Calculated properties

anatase-type ZrO₂, (001)-oriented surface, thickness t = 16.2 Å by TPSS (remark: doubtful: it includes the strain energy of another functional's geometry) → E_surf 1.12 J/m2; vs lab value: ZrO2 (monoclinic, P21/c): mean surface energy = 2.9 J/m² (surface enthalpy, hydrated surface, averaged over facets, calorimetry on nanoparticles)
AgIn, (100) slab, ~12 Å thick ({101} of the parent tetragonal lattice) by LDA (VWN) (remark: doubtful) → electronic DOS in a window of about ±0.2 eV centered on the Fermi energy 0.347 states/eV per atom
rhombohedral HgZnSeTe (#160), (112̄0)-oriented surface, thickness t = 6.5 Å by LDA → calculated direct band gap 0.873 eV
m-HfO₂, (001)-oriented surface, thickness t = 5.2 Å by HSEsol (remark: doubtful: the cells may differ in a second way, such as a distortion that only some of them made, so their differences needn't come from the stated change) → E_vac − E_CBM 2.49 eV; vs lab value: HfO2 (phase not stated): electron affinity = 2.7 eV
L10 FeNi, (110)-oriented surface, thickness t = 8.7 Å by LDA → magnetization M 1.65 μB per atom
TiSn2Se6, As substituting for Se (next to 3 Sn) in a sheet, 1 in 18 by PBE → electronic DOS in a window of about ±0.4 eV centered on the Fermi energy 0.312 states/eV per atom
stishovite (SiO₂) (#136), N-for-O substitution (N_O), 12.5% N doping, +1% biaxial strain in the (001) plane by PBE+D3(BJ) → net spin magnetisation per cell 1 μB, max. atomic spin moment m_s 0.917 μB
hexagonal ordered W₀.₅Mo₀.₅Se₂ (#187), neutral Se-on-W antisite (Se_W), 24-atom supercell, referenced to the pure elements by PET-OMat-S+D3(BJ) (machine-learned potential) → defect formation enthalpy ΔH_f 4.22 eV
cubic ZnS, (110)-oriented surface, thickness t = 5.8 Å by PBE → ionization potential 6.03 eV; vs lab value: ionisation energy = 7.5 eV ((110) face, photoemission)
rhombohedral SnGe₄SeTe₄ (#160) by r2SCAN → V/N 28.1 Å³/atom
monoclinic WMoS₂Se₂ (#6) by HSE06@PBE → calculated direct band gap 1.913 eV; vs lab value: WMoS2Se2 (alloy, P63/mmc): optical gap = 1.74 eV (nanostructure, UV-Vis absorbance)
triclinic Bi₃SbSeTe₅ (#1), Ge-for-Sb substitution (Ge_Sb), substitution level 1/4 by r²SCAN+rVV10 → substitution energy 0.54 eV